First-principles data

Experimentally, PtMo3 (Pm-3n) has a volume of 15.50 Å³/atom (diffraction). When A15 PtMo3 is calculated with EAM (force field), the mean atomic volume is 16 Å³/atom. As measured, Ca3GeO (Pm-3m) has a volume of 21.14 Å³/atom (diffraction). When cubic antiperovskite Ca3GeO (space group Pm-3m) is calculated with HSE03, the mean atomic volume is 21 Å³/atom. When ordered Ta3Al0.5Ga0.5 (space group C2/m) (2 + 2 superlattice) is calculated with PET-OMAD-S (machine-learned potential), the mean atomic volume is 17 Å³/atom. We ran SevenNet-l3i5 (machine-learned potential) on ordered Zn0.5Cd0.5S (space group P4/mmm) (1 + 1 superlattice) and found that its mean atomic volume is 19 Å³/atom. We ran PET-OMAD-S (machine-learned potential) on Pb2MgCaBa2 (space group P21/c) (2 + 2 superlattice) and found that its mean atomic volume is 35 Å³/atom. When ordered Hf0.5Zr0.5O2 (space group Pm) (1 + 1 superlattice) is calculated with HSE, the mean atomic volume is 11 Å³/atom. When PbLiNaGeBr3Cl3 (space group R3) (2 + 2 superlattice) is calculated with HSE, the mean atomic volume is 31 Å³/atom. We ran r²SCAN on ScTaIr2Sb2 (space group Pmn21) and found that its mean atomic volume is 20 Å³/atom. Measurements on CdTe (F-43m) find a volume of 34.01 Å³/atom (diffraction). We ran SG4 on CdTe (space group P63/mmc) and found that its mean atomic volume is 27 Å³/atom. We ran PET-OMat-S (machine-learned potential) on FeMnB (space group P4/mbm) (1 + 1 superlattice) and found that its mean atomic volume is 9 Å³/atom. In experiments on NbAs2 (C2/m), the volume is 18.01 Å³/atom (295 K, diffraction). When NbAs2 (space group C2/m) is calculated with r²SCAN, the mean atomic volume is 18 Å³/atom. When ordered Ba2SbAs0.5P0.5Sn (space group P-1) (2 + 2 superlattice) is calculated with r²SCAN, the mean atomic volume is 39 Å³/atom.